DFT results

hybrid DFT (HSE06) run on GaAlO3 (space group P2_1/c, no. 14) finished: computed band gap Eg = 5.9 eV [experiment: GaAlO3 (alloy, R-3c): band gap = 6.45 eV (film, XPS energy-loss onset)]
hybrid DFT (HSE06) run on LiBeSb (space group P63mc) finished: computed Eg (direct) = 2.15 eV, bandgap calculated with spin–orbit coupling (SOC) = 1.29 eV
hybrid DFT (HSE06) run on AgAl5Te8 (space group P-42m, no. 111) finished: Nv*K* for holes (HSE06) = 4.2, smallest principal hole effective mass (HSE06) = 0.57 m0, HSE06 hole effective mass along the heaviest direction = 43.39 m0, minimum same-k energy spacing between the topmost valence band and the next near the valence band maximum in HSE06 = 0.02 eV, assured HSE06 complexity factor for holes = 2.2, assured DOS mass md* for holes from HSE06 = 1.30 m0
PET-MAD, on structures that it relaxed and DFT didn't run on LaNiGe2(131) surface (space group Cmcm, no. 63) (remark: on (131), nearest to Ni) finished: E_ads(dissociated CH4, adjacent fragments, MLIP//MLIP) = 0.01 eV
hybrid DFT (HSE06) run on La2GaAlO6 (space group R-3, no. 148) finished: average volume per atom = 11 Å³ per atom
hybrid DFT (HSE06) run on Au17GaAl18S36 (space group Amm2) finished: computed band gap Eg = 1.4 eV
DFT (r2SCAN) run on Th3PaAl8 (space group P6/mmm, no. 191) finished: average volume per atom = 23 Å³ per atom
DFT (r2SCAN) run on Nb3Mo2Ge3C (space group P6_3/mcm, no. 193) finished: average volume per atom = 15 Å³ per atom
r2SCAN+rVV10 run on Mg3Rh2Cu2CdSb4(203) surface (space group P-4m2, no. 115) finished: surface energy σ = 1.1 J/m2
HSEsol run on Mg16Ge16Sb31H (space group P2, no. 3) finished: ρ = 4.57 g/cm³, ΔE vs. competing phases = 126 meV per atom
r2SCAN+rVV10 run on InTh5Te4 (space group P2/m, no. 10) finished: E_f = -1.1 eV atom⁻¹
DFT (r2SCAN) run on Nb2Mo7C6O2N2 (space group P-3m1, no. 164) finished: magnetization M = 0.0 μB/atom
DFT (r2SCAN) run on Ba3Pt4Au11 (space group P-62m, no. 189) finished: average volume per atom = 21 Å³ per atom
DFT (r2SCAN) run on MgRuAl2(311) surface (space group Fm-3m, no. 225) finished: surface energy σ = 1.2 J/m2
DFT (r2SCAN) run on Li4Sr4Ga3AlN8 (space group Pm, no. 6) finished: magnetization M = 0.0 μB/atom
DFT (r2SCAN) run on Pd5Sb3 (space group C2/c) finished: ρ = 10.18 g/cm³, ΔE vs. competing phases = 64 meV per atom, cohesive energy of the solid = 3.90 eV atom⁻¹, electronic DOS g(EF) = 0.43 per eV per atom
DFT (r2SCAN) run on RbHf3N4 (space group P-6m2, no. 187) (remark: the magnetic order is undecided) finished: maximum local magnetic moment = 0.23 μ_B, magnetic polarization J = 0.09 T, magnitude of the spin polarisation of the Fermi-level density of states = 53 %
r2SCAN+rVV10 run on ordered Cd0.5Zn0.5Te (space group P-4m2, no. 115) finished: K0 = 47 GPa
DFT (r2SCAN) run on ScTi2Ni4Pd5 (space group P4/mmm) finished: E_f = -0.6 eV atom⁻¹
HSE06+D3 run on AgRe8Te8Se8Cl31 (space group P1, no. 1) finished: average volume per atom = 26 Å³ per atom
r2SCAN+rVV10 run on K2Au2TiTe4 (space group C222, no. 21) finished: E_f = -0.8 eV atom⁻¹
DFT (r2SCAN) run on Ag8MgAl7O16 (space group R-3m) (remark: the magnetic order is undecided) finished: maximum local magnetic moment = 0.06 μ_B, magnetic polarization J = 0.03 T, magnitude of the spin polarisation of the Fermi-level density of states = 55 %, min(E_non-FM) − EFM = 2 meV per magnetic atom
hybrid DFT (HSE06) run on Na4Li3Ba8AgTe8F8 (space group Pmm2, no. 25) finished: computed band gap Eg = 3.2 eV
DFT (r2SCAN) run on HfSe(21-30) surface (space group P-6m2, no. 187) finished: surface energy σ = 1.7 J/m2
DFT (r2SCAN) run on TlZnBO3 (space group P-1, no. 2) finished: area fraction of the dominant facet family in the Wulff shape = 87 %, elongation of the Wulff shape = 1.49
DFT (r2SCAN) run on Tm3Bi13O24(010) surface (space group P1, no. 1) finished: surface energy σ = 0.5 J/m2
RPBE run on ScNiAs(210) surface (space group Pnma, no. 62) finished: RPBE molecular adsorption energy of NH3 = -0.80 eV
r2SCAN+rVV10 run on CmIn31As32 (space group P-43m) finished: E_f = -0.4 eV atom⁻¹
DFT (r2SCAN) run on Rh2GeSb(100) surface (space group Pmc2_1, no. 26) finished: surface energy σ = 1.5 J/m2
DFT (PBEsol) run on Cs4HfIn4SiP8 (space group I222, no. 23) finished: K0 = 27 GPa
r2SCAN+rVV10 run on Be(HCO3)2 (space group P4_122, no. 91) finished: E_f = -1.6 eV atom⁻¹
DFT (r2SCAN) run on Hf2MnIr (space group Amm2, no. 38) finished: maximum local magnetic moment = 3.40 μ_B, magnetic polarization J = 0.48 T, magnitude of the spin polarisation of the Fermi-level density of states = 8 %, min(E_non-FM) − EFM = 21 meV per magnetic atom